- B4N2AsP (P1): r²SCAN+D3(BJ) crystal density 3.643 g/cc, mean NN distance 1.621 Å, unit cell dimension a 3.271 Å, unit-cell parameter b 5.091 Å, c 5.480 Å, average distance between P and its 4 nearest neighbours 1.939 Å
- Pt8SiGe3 (P4/mmm): PET-OMAD-S (machine-learned potential) K0 196 GPa
- RuCuAl4 (P4/mmm), neutral copper-site vacancy (VCu), 24-atom cell: PBEsol electronic DOS in a window of about ±0.4 eV centered on the Fermi energy 0.388 states/eV per atom
- TiSSe (P-3m1), neutral titanium-site vacancy (VTi) (next to 6 S), 24-atom cell, from the pure elements: PBE+D3(BJ) defect formation enthalpy ΔHf 7.3 eV
- (110) thortveitite-type indium digermanate surface (C2/m), 10.5 Å film: PBEsol mean NN distance 1.842 Å, film thickness (nucleus to nucleus) 9.808 Å, shortest nearest-neighbor distance 1.764 Å
- Al3GaP4 (P-43m): HSE06 calculated max. energy gap near EF 2.297 eV, calculated highest occupied to lowest unoccupied eigenvalue gap 2.297 eV
- ilmenite-type ZnTiO3 (R-3): HSE06+D3(BJ)-ATM calculated electronic band gap 4.8 eV [measured: band gap 3.1 eV]
- (100) SrGa4 surface (I4/mmm), 6.6 Å film: PBE+D3(BJ) (remark: doubtful) electronic DOS in a window of about ±0.2 eV centered on the Fermi energy 0.563 states/eV per atom
- GaAl3N4 (Pm): PBEsol average distance between Ga and its 4 nearest neighbours 1.941 Å
- caesium germanium chloride (P2_1/m): PET-OMat-S (machine-learned potential) ΔHf -1.5 eV atom⁻¹
- NaMgF3 (Pnma), (100) surface, 5.5 Å film: PBE (remark: doubtful: it includes the strain energy of another functional's geometry) surface energy σ 0.7 J/m2
- silicon(IV) oxide (P1): PBE unit cell dimension a 4.979 Å, unit-cell parameter b 7.168 Å, c 7.172 Å
- HfWO5 (Pm), neutral hydrogen interstitial (H_i), under -1% of biaxial strain in the (001) plane (on the ordered crystal's own axes), 28-atom cell, from the pure elements: PET-OMAD-S (machine-learned potential) defect formation enthalpy ΔHf -1.4 eV
- (100) Zr4AgCu surface (C2/m), 5.7 Å film: r2SCAN electronic DOS in a window of about ±0.2 eV centered on the Fermi energy 1.925 states/eV per atom
- Sn3PtSe8 (P2/m), neutral Se vacancy (site 3 of 4), 24-atom cell, from the pure elements: optB88-vdW defect formation enthalpy ΔHf 1.1 eV
- Fe3Ga, (111) thin film, about 8 Å thick, with Pt for the outermost Fe: LDA work function 5.1 eV
- Zr2AlC MAX phase: PBE electronic DOS in a window of about ±0.4 eV centered on the Fermi energy 0.397 states/eV per atom
- ordered Sn0.5Si2.5N4 (Pm), oxygen on the nitrogen site (ON) (site 4 of 8), 12.5% O: GFN1-xTB (tight binding) calculated max. energy gap near EF 1.804 eV, calculated highest occupied to lowest unoccupied eigenvalue gap 0.000 eV
- 3R-MoS2 (R3m), sheet, 2 layers: LDA (remark: doubtful) ionisation energy 5.3 eV [measured: MoS2 (2H monolayer, P63/mmc): ionisation energy 6.02 eV (monolayer, UPS)]
- ordered W0.75Mo0.25Si2 (P2/m): PET-OMat-S (machine-learned potential) ΔHf -0.4 eV atom⁻¹
- Zn2SSe (P3m1), (11-20) surface, 7.9 Å film: RPBE ionisation energy 6.0 eV
- (111) Ca2OsH6 surface (Fm-3m), 12.4 Å film: PBEsol surface energy σ 0.6 J/m2
- Hf5C2N3 (C2/m), sulfur on the nitrogen site (SN) (site 1 of 2), 1 in 9: r2SCAN electronic DOS in a window of about ±0.4 eV centered on the Fermi energy 0.227 states/eV per atom
- rhombohedral CrCl3 (R-3), sheet, 1 layer: LDA ionisation energy 6.6 eV